| crystal | space group | functional | calculated energy gap [eV] | experiment |
|---|---|---|---|---|
| CdZn3S4 | I-42m | hybrid DFT (HSE06) | 2.89 | Cd0.25Zn0.75S (alloy, P63mc): band gap 3.2 eV (film, optical absorption) |
| Na4CuO3 | Cc | r2SCAN+U | 1.52 | - |